Simulation summary

Within r2SCAN, hexagonal InGaO3 (P63/mmc) is found to have a V/N of 11.5 A^3/atom. Experiment gives it a volume of 11.42 Å³/atom (diffraction).